First-principles data

ZnS, (110) film, about 10 Å thick by BLYP+U => ionization potential 6.12 eV
half-Heusler ScNiSb(110) [#216], 14.9-Å-thick slab by DFT (LDA) => ionization potential 3.85 eV
SnS$_2$, isolated sheet by DFT-PBE => ionization potential 6.74 eV
rock-salt NaCl(110) [#225], 4.0-Å-thick slab by DFT-PBEsol => ionization potential 6.49 eV; vs measured: NaCl (Fm-3m): ionisation energy = 8.54 eV (photoelectric threshold)
rock-salt BaO(001), 8.2-Å-thick slab by DFT-PBEsol => ionization potential 3.11 eV; vs measured: BaO (Fm-3m): ionisation energy = 5 eV (photoemission threshold)
CuPt-ordered Al$_{0.5}$Ga$_{0.5}$As(11-20) [#160], 12.2-Å-thick slab by WC => ionization potential 5.08 eV
B1 CaO(110), 3.4-Å-thick slab by DFT-PBE => ionization potential 3.83 eV
Zn$_2$PI [#160], isolated sheet, 1L by PBE+D3(BJ) (remark: doubtful) => ionization potential 4.44 eV
HfSiC$_2$(11-20) [#160], 4.9-Å-thick slab by DFT-r2SCAN => ionization potential 3.77 eV
gamma-P$_3$N$_5$(100) [#44], 5.2-Å-thick slab by DFT-PBEsol => ionization potential 5.66 eV
Ge2STe [Cm], (010) surface, 6.0 Å film by DFT (LDA) => ionization potential 5.26 eV
AlBN$_2$(010) [#26], 15.0-Å-thick slab by DFT-HSE06 => ionization potential 6.00 eV
GeSi$_2$(100) [#44], 7.8 Å film with H-terminated surfaces by DFT-PBE => ionization potential 4.54 eV
ordered InP$_{0.5}$As$_{0.5}$(110) [#122], 17.2-Å-thick slab by HSE06+D3(BJ) => ionization potential 5.39 eV
β-Sn3N4 [P63/m], (0001) surface, 3.4 Å film by HSE06@PBE => ionization potential 6.92 eV; vs measured: Sn3N4 (Fd-3m): ionisation energy = 5.9 eV (film)
ordered Sc$_{0.75}$Al$_{0.25}$N(11-20) [#166], 6.2-Å-thick slab by optB88-vdW => ionization potential 4.04 eV
ZnSnO3, (001) film, about 12 Å thick, with S for the outermost O by DFT-PBEsol => ionization potential 5.97 eV
Sn$_2$GeSTe$_2$(11-20) [#156], 4.2-Å-thick slab by DFT-HSE06 => ionization potential 5.08 eV
KLuS$_2$(11-20) [#166], 8.0-Å-thick slab by DFT-PBEsol => ionization potential 4.62 eV
ordered Ag$_2$Se$_{0.5}$Te$_{0.5}$(010) [#7], 8.7-Å-thick slab by DFT-r2SCAN => ionization potential 4.99 eV
alpha-PbF$_2$(001) [#62], 7.8-Å-thick slab by RPBE => ionization potential 6.46 eV
In$_2$AlP$_2$Sb(010) [#44], 10.7-Å-thick slab by DFT-PBE => ionization potential 4.61 eV
ordered AlP$_{0.5}$As$_{0.5}$(11-20) [#160], 15.8-Å-thick slab by HSE06@PBE => ionization potential 5.90 eV
Ca$_4$AsSbO(100) [#107], 4.6-Å-thick slab by DFT-PBE => ionization potential 2.71 eV